DFT results

zirconium tin oxide Zr3SnO8 [P-43m]; AM05; calculated widest gap near the Fermi level: 4.082 eV; calculated gap between filled and empty levels: 4.082 eV
cassiterite (O2Sn); DD-r2SCANH; calculated widest gap near the Fermi level: 4.082 eV; calculated gap between filled and empty levels: 4.082 eV [experiment: optical gap 3.63 eV (powder, diffuse reflectance)]